Q: What does PET-MAD-S 1.6 (machine-learned potential) give for AsCuSe (space group #164)?
A: The average volume per atom is 21.7 Å3/atom.
Experiment gives AsCuSe (Pbcn) a volume of 21.29 Å³/atom (diffraction).

Task: estimate the PBEsol on HSE06 bands + spin-orbit coupling result for ordered Cd0.5Zn0.5Se (space group #115) (+1% biaxial strain in the (001) plane).
Answer: spherically averaged electron mobility μn (300 K) 717.1 cm² V⁻¹ s⁻¹, 300 K electron mobility averaged within the strain plane 722.4 cm² V⁻¹ s⁻¹, mobility of electrons along the normal to the strained plane at T = 300 K 706.5 cm² V⁻¹ s⁻¹, μp at 300 K (isotropic average) 52.12 cm² V⁻¹ s⁻¹, average μh in the strain plane at 300 K 55.76 cm² V⁻¹ s⁻¹ and hole mobility μ⊥ at 300 K (perpendicular to the strain plane) 44.84 cm² V⁻¹ s⁻¹

Task: estimate the DFT (PBEsol) result for CuInLa2 (space group #225) (on the lattice of La2AgCu).
Answer: near-Fermi-level density of states (DOS, window half-width ≈ 0.2 eV) 1.085 states/eV per atom and mean magnitude of the group velocity on the Fermi surface 3.104 10⁵ m/s

Task: estimate the DFT-LDA result for Zr4Co4ZnAg (space group C2/m) (remark: doubtful: it includes the strain energy of another functional's geometry).
Answer: E_f -0.29 eV/atom

Task: estimate the r2SCAN meta-GGA result for Ag4Pd2Y (space group #139).
Answer: near-Fermi-level density of states (DOS, window half-width ≈ 0.2 eV) 0.404 states/eV per atom

Q: What does HSE06 hybrid DFT give for Al2Mg2Sr (space group #139)?
A: The calculated E_gap is 0.00 eV.

Task: estimate the PET-OMAD-S (machine-learned potential) result for AgCu4Nb (space group #216).
Answer: lowest optical-branch frequency at the BZ center (negative for an imaginary mode) 81.39 1/cm

Task: estimate the r2SCAN meta-GGA result for ordered Mg0.5Cd0.5O (space group #166) (+2.4% biaxial strain in the (0001) plane, other dimensions held).
Answer: calculated smallest direct gap 2.262 eV

Task: estimate the HSE06@PBE result for defect chalcopyrite Al2CdTe4.
Answer: calculated smallest direct gap 2.473 eV

Q: What does SevenNet-0 (machine-learned potential) give for AuTi2V (space group #123)?
A: The bulk modulus B is 124 GPa.

Task: estimate the r2SCAN meta-GGA result for B2C2Y (space group #140).
Answer: elastic constant C33 238.7 GPa, elastic constant C44 80.13 GPa, Poisson's ratio (Hill) 0.228, speed of sound (longitudinal, polycrystalline) 8.900 km/s, transverse elastic wave velocity in the polycrystal 5.280 km/s and ΘD (elastic) 801.8 K
As measured, B2C2Y (P4/mbm) has a Debye temperature of 680 K (polycrystal, calorimetric, T^3 term of the heat capacity).

Task: estimate the DFT-LDA result for PtSi (space group #12).
Answer: calculated E_gap 0.00 eV
Experimentally, PtSi (B31, Pnma) has a band gap of 0 eV (a metal, no gap).

Task: estimate the r²SCAN+rVV10 result for KNaMg2Si4O10F2 (space group C2/m).
Answer: E_f -3.12 eV/atom

Q: What does r2SCAN meta-GGA give for GeIrZr (space group #187)?
A: The basal-plane ρλ is 16.07 10⁻¹⁶ Ω m² and the ρλ product along [001] is 6.328 10⁻¹⁶ Ω m².

Task: estimate the HSE12+SOC result for Pt2SSe5Ta (space group #156) (-0.8% biaxial strain in the (0001) plane).
Answer: calculated E_gap 0.00 eV

Task: estimate the r2SCAN meta-GGA result for ordered Mg0.75Cd0.25O (space group #47) (+0.75% uniaxial strain along [100]).
Answer: ε(0) 16.7

Task: estimate the HSE06 hybrid DFT result for Al2Ga4N5Sb (space group #156).
Answer: near-Fermi-level density of states (DOS, window half-width ≈ 0.4 eV) 0.076 states/eV per atom

Task: estimate the HSE06 hybrid DFT result for Ga2Al2N3Sb (space group C2).
Answer: lowest optical-branch frequency at the BZ center (negative for an imaginary mode) 121.5 1/cm

Q: What does r2SCAN meta-GGA give for Cd4S2SeTe (space group #8)?
A: The transverse elastic wave velocity in the polycrystal is 1.697 km/s and the ΘD (elastic) is 186.3 K.

Q: What does r2SCAN meta-GGA give for AgO4VZn (space group #82) (+0.8% biaxial strain in the (100) plane)?
A: The lowest optical-branch frequency at the BZ center (negative for an imaginary mode) is 63.20 1/cm.

Task: estimate the rVV10 result for H2OTe (space group #29).
Answer: lowest optical-branch frequency at the BZ center (negative for an imaginary mode) 56.63 1/cm

Task: estimate the r2SCAN meta-GGA result for BaSrLuAsO6 (space group F-43m).
Answer: Γ-point frequency of the computational cell's topmost phonon branch 771.7 1/cm

Q: What does r2SCAN meta-GGA give for Co2HfGe2 (space group I4/mmm)?
A: The unit cell dimension a is 3.776 Å, the unit-cell edge length c is 9.935 Å, the crystal density is 10.35 g/cm3, the mean NN distance is 2.410 Å and the mean Hf–neighbor distance (16 nearest neighbors) is 3.024 Å.

Q: What does PET-OMAD-S (machine-learned potential) give for AuInTiZn (space group #216)?
A: The E_f is -0.16 eV/atom.